[r2SCAN] barium stannate (#167), in the unit cell of PbSnO3: mean electronic relative permittivity = 4.214, long-wavelength refractive index (mean over directions) = 2.053; vs experiment: unstrained BaSnO3 (Pm-3m): refractive index 2.07; unstrained BaSnO3 (cubic perovskite, Pm-3m): electronic permittivity 4.3 (single crystal, 300 K, spectroscopic ellipsometry)
[PBEsol] K2NaH3F6 (C2/m): mean electronic relative permittivity = 1.735, long-wavelength refractive index (mean over directions) = 1.317
[PBEsol] Mg2CdZnO4 (#115), +1% [001] uniaxial strain, lateral dimensions fixed (remark: doubtful): mean electronic relative permittivity = 4.213, long-wavelength refractive index (mean over directions) = 2.053
[r2SCAN] MgGa2SiAs4 (#121) (remark: doubtful): mean electronic relative permittivity = 10.33, mean lattice thermal conductivity at 300 K = 21.85 W/(m K), lattice thermal conductivity across the c axis at 300 K = 21.86 W/(m K), lattice thermal conductivity along the c axis at 300 K = 21.84 W/(m K), mean lattice thermal conductivity at 300 K with a single isotope of each element = 22.13 W/(m K), long-wavelength refractive index (mean over directions) = 3.215
[PBEsol] Sr2La2Ag2Se3S3 (#8) (remark: doubtful): mean electronic relative permittivity = 7.485, long-wavelength refractive index (mean over directions) = 2.736
[r2SCAN+D3(BJ)-ATM] B3 beryllium telluride: mean electronic relative permittivity = 6.907, long-wavelength refractive index (mean over directions) = 2.628, birefringence (extraordinary less ordinary index) = 0.000; vs experiment: electronic permittivity 6.9, refractive index 2.65 (at 589 nm)
[PBEsol] Ba2MgP2 (Cmc21) (remark: doubtful): mean electronic relative permittivity = 8.986, long-wavelength refractive index (mean over directions) = 2.998
[PBEsol] Ag4TeS7 (#1) (remark: doubtful): mean electronic relative permittivity = 9.761, long-wavelength refractive index (mean over directions) = 3.124